DFT results

According to HSE06, anatase-type ZrO2 (I41/amd) (at 4 GPa) has a volume of 14.0 Å³ per atom. Experimentally, ZrO2 (P21/c) at ambient pressure has a volume of 11.88 Å³/atom (diffraction).
At the HSE06 level, tetragonal hafnium diantimonide (P4/nmm) shows a lowest optical phonon at the zone centre (negative if imaginary) of 53.85 cm⁻¹.
According to PBEsol, monoclinic PbHg2TeSSe (P21) has a volume of 30.6 Å³ per atom.
At the PBEsol level, monoclinic Li2HgSiS3Se (Cm) (remark: doubtful) shows a hole mass (harmonic mean over directions) of 1.386 m_e.